DFT results

PtNiAl2 (Pmn21, no. 31), (100) surface plane, 8.3 Å film by DFT-PBE → work function Φ 4.7 eV
Ga2AlAs3 (P3m1), (11-20) surface, 4.1 Å film by DFT-r2SCAN → conduction band minimum below the vacuum level 3.6 eV
ordered Mg0.5Hg0.5Te (R3m, no. 160), (11-20) surface plane, 9.2 Å film by revTPSS → conduction band minimum below the vacuum level 4.0 eV
InB5N6 (Cm, no. 8), point defect C(N) (site 4 of 4), 16.7% C by PBE+D2 → total magnetization of the cell 1 Bohr magnetons, largest atomic spin magnetic moment 0.275 Bohr magnetons
cubic diamond (C), (111) surface plane, 18.6 Å film, hydrogen-capped by DFT-PBE → conduction band minimum below the vacuum level 0.8 eV
WP2 (C2/m), (100) surface, 14.9 Å film by DFT-PBE → mean distance to the closest neighbouring atom 2.416 Å, z_max − z_min of the slab's atomic positions 13.23 Å, separation of the closest pair of atoms 2.215 Å
rock-salt NaF (Fm-3m), (001) surface, 9.0 Å film by PET-MAD-S 1.6 (machine-learned potential) → surface energy per unit area 0.4 J/m2
PtNiGe (Pmmn, no. 59) by MACE-MPA-0 (machine-learned potential) → compression modulus 176 GPa
Ta2C, film with its surfaces parallel to the (10-10) planes, about 8 Å thick, with V for the outermost Ta by DFT-PBE → work function Φ 3.4 eV
GaS (R-3m, no. 166), atomically thin sheet, 2 layers by HSE06@PBE → calculated minimum direct band gap 2.872 eV [experiment: GaS (3-layer polytype, R-3m): band gap 2.55 eV (film, room-temperature photoluminescence)]
ordered Sn0.75Ge0.25O2 (Immm, no. 71) by DFT-HSE06 → calculated widest DOS gap near the Fermi level EF 2.689 eV, calculated E_LUMO − E_HOMO 2.689 eV
ordered Sn0.5Si0.5O2 (I41md, no. 109) by DFT-PBE → conduction-band effective mass 0.26 m₀
ordered CdS0.5Se0.5 (P4/mmm, no. 123), neutral point defect V(Se), 32-atom cell by DFT-PBEsol → average nearest-neighbor outward relaxation at the defect site 0.032 Å, maximum host-atom displacement 0.083 Å
Al3Ag (Pm-3m, no. 221), (111) surface plane, 18.8 Å film by WC (remark: doubtful: it includes the strain energy of another functional's geometry) → surface energy per unit area 0.8 J/m2
ordered Ge0.5Si0.5C (P-4m2, no. 115), point defect Ga(Ge), 1 in 8 by DFT-PBE → substitutional energy 1.2 eV
ScSi2NbO8 (I-4m2, no. 119), point defect Hf(Nb), 1 in 4 by LAK → calculated widest DOS gap near the Fermi level EF 3.375 eV, calculated E_LUMO − E_HOMO 0.000 eV
hP12-WB2, neutral point defect V(W), 48-atom cell, B-rich by SevenNet-0 (machine-learned potential) → E_f 1.1 eV
In2ScAlN4 (Cm, no. 8), (010) surface plane, 6.9 Å film by DFT-PBE → mean distance to the closest neighbouring atom 1.967 Å, z_max − z_min of the slab's atomic positions 5.508 Å, separation of the closest pair of atoms 1.819 Å
BPC2 (P2221, no. 17), (110) surface plane, 8.6 Å film by DFT-PBEsol → ionization energy 5.1 eV
WMoP3As (Cm, no. 8), neutral point defect As(Mo), 36-atom cell by DFT-PBEsol → density of states within about 0.4 eV of the Fermi energy 0.213 states/eV per atom
YSc2AlN4 (Cm, no. 8), (010) surface plane, 7.9 Å film by revPBE → ionization energy 2.8 eV
SrCu2O3 (Cmmm, no. 65), (100) surface plane, 6.0 Å film by DFT-PBE → density of states within about 0.2 eV of the Fermi energy 0.661 states/eV per atom
CrB-type BaPb, (001) surface plane, 14.4 Å film by AM05 → work function Φ 2.4 eV
Bi2Te3, Si substituting for Bi in a sheet, 7.14% Si by DFT-PBEsol → vertical height h between the lowest and highest atoms 7.556 Å, average nearest-neighbor distance at the 6-coordinate dopant site 2.845 Å, areal strain based on area per atom -1.163 %
VSiC2 (R3m, no. 160), (11-20) surface plane, 6.2 Å film by PET-OMat-S (machine-learned potential) → surface energy per unit area 2.1 J/m2
Pd11AuAl18 (P31m, no. 157) by DFT-PBE → density of states within about 0.4 eV of the Fermi energy 0.236 states/eV per atom
MgSn3O4 (I4mm, no. 107), atomically thin sheet, 1 layer by DFT (LDA) (remark: doubtful) → ionization energy 4.8 eV
spinel Hf3N4 by PBE0@PBE → calculated energy gap 2.6 eV [experiment: Hf3N4 (cubic Th3P4 type, I-43d): band gap 1.8 eV (nearly direct; spectroscopy combined with theory, soft X-ray spectroscopy)]
NbO (Pm-3m, no. 221), point defect B(O), 1 in 12 by DFT-PBEsol → substitutional energy 6.0 eV
ordered Sn0.125Si0.875C (Pm, no. 6), neutral point defect V(Si) (site 7 of 7), 32-atom cell by DFT-PBEsol → average nearest-neighbor outward relaxation at the defect site 0.259 Å, maximum host-atom displacement 0.479 Å
CaTe, film with its surfaces parallel to the (110) planes, about 9 Å thick by DFT-PBEsol → conduction band minimum below the vacuum level 2.9 eV
rutile-type ZrO2 (P42/mnm), (001) surface, 4.9 Å film by HSE06@PBE → conduction band minimum below the vacuum level 1.5 eV [experiment: ZrO2 (phase not stated): electron affinity 2.4 eV]